hexagonal perovskite barium nickelate, biaxially strained by +0.75% in the (10-10) plane; r²SCAN; average volume per atom 13.3 Å^3/atom; vs lab value: unstrained BaNiO3 (P63/mmc): volume = 13.20 Å³/atom (diffraction)
L12 Ni3Fe in Pm-3m; EAM (force field); average volume per atom 11.1 Å^3/atom; vs lab value: volume = 11.14 Å³/atom (diffraction)
In$_{3}$AlO$_{6}$ in No. 148; PBE0; calculated bandgap energy 4.10 eV
1T-nickel ditelluride in No. 164; HSEsol+SOC; calculated bandgap energy 0.00 eV; vs lab value: band gap = 0 eV (a metal, no gap)
CoAlGe in No. 129, biaxially strained by +2% in the (110) plane; GGA-PBEsol (remark: without LO-TO splitting); highest optical phonon frequency at Γ 335 cm-1
CdZnHg$_{2}$SeTe$_{3}$ in No. 8; HSE (remark: doubtful: it includes the strain energy of another functional's geometry); E$_{mix}$ (ref. CdHg$_{3}$SeTe$_{3}$ and CdZn$_{3}$SeTe$_{3}$, both R3m) 2.667 meV/atom
Ga$_{2}$BN$_{2}$P in No. 44; PET-OMat-S (machine-learned potential); ΔH$_{f}$ -0.41 eV/atom
InAl$_{3}$Sb$_{2}$P$_{2}$ in No. 156, [1-100] axis strained uniaxially by +1.5%; PET-MAD-S 1.6 (machine-learned potential); average volume per atom 26.3 Å^3/atom
hafnium monosilicide in No. 225; HSE; calculated bandgap energy 0.00 eV
AgScSnS$_{4}$ in No. 74; HISS+SOC; calculated direct gap E$_{g}$,dir 1.322 eV
Tl$_{2}$PbCl$_{6}$ in No. 164; optB86b-vdW (remark: doubtful: it relaxed to a cell whose proportions differ from the given one's by over 8%); ΔH$_{f}$ -1.01 eV/atom
BaSr$_{2}$Ca$_{2}$O$_{5}$ in No. 12; GGA-PBEsol; S-wave velocity of the polycrystalline material 3.417 km/s; θ$_{D}$^el 445.9 K
Re$_{2}$SSe$_{3}$ in No. 164; LDA; density of states N(E) averaged over approximately E$_{F}$ ± 0.4 eV 0.632 states/eV per atom
silver aluminium telluride in No. 122, under 8 GPa pressure; GGA-PBEsol; average volume per atom 26.5 Å^3/atom; vs lab value: AgAlTe2 (I-42d) at ambient pressure: volume = 29.31 Å³/atom (diffraction)
ZrTiGe$_{2}$O$_{8}$ in No. 71, under 5 GPa pressure; SCAN0; calculated direct gap E$_{g}$,dir 4.333 eV
cesium tellurate in No. 139; HSE; stiffness matrix element C13 9.39 GPa; stiffness matrix element C33 10.08 GPa; stiffness matrix element C44 8.83 GPa; polycrystalline Poisson's ratio ν (Hill average) 0.161; polycrystalline longitudinal elastic wave velocity v$_{l}$ 3.147 km/s; S-wave velocity of the polycrystalline material 2.001 km/s
AgZn$_{2}$I$_{5}$ in No. 1, under 1.5 GPa pressure; PET-OMat-S (machine-learned potential) (remark: doubtful: it relaxed to a cell whose proportions differ from the given one's by over 8%); average volume per atom 35.5 Å^3/atom
Ta$_{4}$ZnC$_{2}$P in No. 187; HSEsol; lowest optical-branch frequency at the BZ center (negative for an imaginary mode) 79.48 cm-1
Ag$_{4}$Sn$_{2}$SeS$_{3}$Te$_{2}$ in No. 1; HSE; average volume per atom 28.2 Å^3/atom
BaAg$_{2}$Ge$_{2}$ in No. 139; HSE12s+SOC; average volume per atom 23.2 Å^3/atom; vs lab value: volume = 22.42 Å³/atom (diffraction)
Cu$_{2}$GeS$_{2}$Se in No. 44; r2SCAN+D3(BJ)-ATM; average volume per atom 19.1 Å^3/atom
Ga$_{4}$NP$_{3}$ in No. 156; r²SCAN (remark: without LO-TO splitting); highest optical phonon frequency at Γ 596 cm-1
TaCu$_{3}$ in No. 123; r²SCAN; a-axis lattice constant 2.801 Å; lattice parameter c 6.716 Å; ρ$_{calc}$ 11.71 g/cm³; mean distance to the closest neighbouring atom 2.537 Å
Cs$_{2}$NaIrCl$_{6}$ in No. 164; PET-OMAD-S (machine-learned potential) (remark: without LO-TO splitting); highest optical phonon frequency at Γ 315 cm-1